Hf1 S2 Se2 Ta1 (P2/m, monoclinic) by HSE06+D3(BJ) => calculated energy band gap 0.00 eV
MoP, (110) film, about 8 Å thick, with N for the outermost P by TM => density of states N(E) averaged over approximately E_F ± 0.2 eV 0.757 states/eV per atom
Au1 Cu2 Zn1 (P4/mmm, tetragonal), Li-for-Zn substitution, 1-in-8 replacement by r²SCAN => lattice constant a 3.792 Å, unit-cell parameter c 3.750 Å, average bond length at the dopant site (12 nearest neighbors) 2.674 Å, relative change in volume per atom -0.371 %
Mg8Pt2Bi3 (Cmmm) by DFT-LDA => density of states N(E) averaged over approximately E_F ± 0.4 eV 0.305 states/eV per atom
NiAs-type AlP (P63/mmc, hexagonal), Se-for-P substitution, 1-in-18 replacement by PBEsol+D3(BJ) (remark: doubtful) => density of states N(E) averaged over approximately E_F ± 0.4 eV 0.097 states/eV per atom
beta-PdCu by OFR2 => density of states N(E) averaged over approximately E_F ± 0.4 eV 1.079 states/eV per atom
Al3 As4 S16 Sc1 (I-4, tetragonal) by HSE (remark: doubtful: the cell and its end members may not have kept one structure) => E_mix (ref. ScAsS4 and AlAsS4, both I-4) 3.100 meV per atom
Rh2 Zn1(001) surface (I4/mmm, tetragonal), d_slab = 10.9 Å by GGA-PBEsol => density of states N(E) averaged over approximately E_F ± 0.2 eV 1.725 states/eV per atom
Fe8 Pt1 (I4/mmm, tetragonal), neutral Pt-on-Fe antisite defect (next to 12 Fe and 2 Pt), 27-atom host supercell by r²SCAN => density of states N(E) averaged over approximately E_F ± 0.4 eV 0.553 states/eV per atom, degree of spin polarisation around E_F -54.58 %, total spin magnetic moment of the cell 65.25 μB, largest on-site spin moment 2.998 μB
Ba1 O7 P2 Zn1 (P-1, triclinic), Sb-for-Zn substitution, 1-in-4 replacement by r²SCAN => substitution energy E_sub 3.54 eV
rorisite (CaFCl), neutral vacancy on the Cl sublattice, +1.2% biaxial strain in the (001) plane, 24-atom supercell by DFT-LDA (remark: doubtful: the run may have ended in a false, metastable or unconverged electronic or spin state) => total spin magnetic moment of the cell 0.000 μB, largest on-site spin moment 0.000 μB
MoSi2-type Au2Al(101) surface, d_slab = 6.2 Å by HISS => work function Φ 4.57 eV
Al4 Au3 Ca2 Mg1 (C222, orthorhombic), In-for-Al substitution (site 1 of 3), 1-in-12 replacement by HSE => density of states N(E) averaged over approximately E_F ± 0.4 eV 0.420 states/eV per atom
La4 O12 Zr3 (R-3, rhombohedral), N-for-O substitution (4-fold site), 1-in-24 replacement by DD-r²SCANH => calculated ε(lowest unoccupied) − ε(highest occupied) 2.980 eV, total spin magnetic moment of the cell 1 μB, largest on-site spin moment 0.734 μB
F6 Ge1 Sr1(11-20) surface (R-3m, rhombohedral), d_slab = 7.1 Å by HSEsol => E_vac − E_CBM 2.79 eV
As2 Hg1(10-11) surface (P-3m1, trigonal), d_slab = 8.4 Å by GGA-PBEsol => surface energy per unit area 0.45 J m⁻²
Li1 Ni2 P2 (I4/mmm, tetragonal), Cd-for-Li substitution, 1-in-5 replacement by r²SCAN => substitution energy E_sub 1.83 eV
Ca1 Sn2 Sr1 Zn2 (P3m1, trigonal) by vdW-DF2 => density of states N(E) averaged over approximately E_F ± 0.2 eV 0.124 states/eV per atom
Hg1 S2 Zr1(11-20) surface (R-3m, rhombohedral), d_slab = 3.6 Å by SG4 (remark: doubtful: it includes the strain energy of another functional's geometry) => surface energy per unit area 0.41 J m⁻²
Sb2 Sr1(010) surface (P21/m, monoclinic), d_slab = 8.7 Å by r²SCAN => work function Φ 3.40 eV
Mn4Pt2CuAg (C222) by r²SCAN (remark: not the ground state) => bulk modulus B 132 GPa
Be1 Mg1 Te3 Zn1 (P3m1, trigonal), neutral vacancy on the Te sublattice (next to 3 Be and 1 Zn), 24-atom host supercell by PBE0-1/3 => calculated maximum gap around the Fermi energy 3.010 eV, calculated ε(lowest unoccupied) − ε(highest occupied) 3.010 eV
hexagonal Ga2S3 (P61, hexagonal) by SCAN (remark: doubtful: it includes the strain energy of another functional's geometry) => heat of formation -0.78 eV per atom; vs lab value: Ga2S3 (Cc): formation enthalpy -516 kJ/mol (298 K, thermochemical tables)
Zr6PtPd (Pm-3) by r²SCAN+rVV10 => density of states N(E) averaged over approximately E_F ± 0.4 eV 1.047 states/eV per atom
ScZr4TiSi4 (P4/m), Ga substituting for Si, 1 in 16 by DFT-LDA (remark: doubtful: it includes the strain energy of another functional's geometry) => substitution energy E_sub 0.73 eV
Heusler MnFe2Al(110) surface, d_slab = 4.0 Å by r²SCAN+rVV10 (remark: not the ground state) => density of states N(E) averaged over approximately E_F ± 0.2 eV 0.777 states/eV per atom, degree of spin polarisation around E_F -6.93 %, largest on-site spin moment 2.873 μB
Pd2 Si2 Zr1 (Cmc21, orthorhombic) by GAM => density of states N(E) averaged over approximately E_F ± 0.2 eV 0.391 states/eV per atom
Pt1 Rh4 Ti5(101) surface (P4/mmm, tetragonal), d_slab = 11.4 Å by HISS => density of states N(E) averaged over approximately E_F ± 0.2 eV 0.357 states/eV per atom
Al2 Ru1 Sc3 (P4/mmm, tetragonal), Fe-for-Ru substitution, 1-in-4 replacement by optB86b-vdW => density of states N(E) averaged over approximately E_F ± 0.4 eV 0.429 states/eV per atom
Zr5NbCN5 (P4/mmm), Sb substituting for Nb, 1 in 4 by BEEF-vdW => density of states N(E) averaged over approximately E_F ± 0.4 eV 0.307 states/eV per atom
Ge1 Ni1 V1(010) surface (P21/m, monoclinic), d_slab = 4.0 Å by HSEsol+SOC => density of states N(E) averaged over approximately E_F ± 0.2 eV 0.423 states/eV per atom
Al4 Ir5 Zn1(101) surface (P4/mmm, tetragonal), d_slab = 11.7 Å by r²SCAN => work function Φ 3.99 eV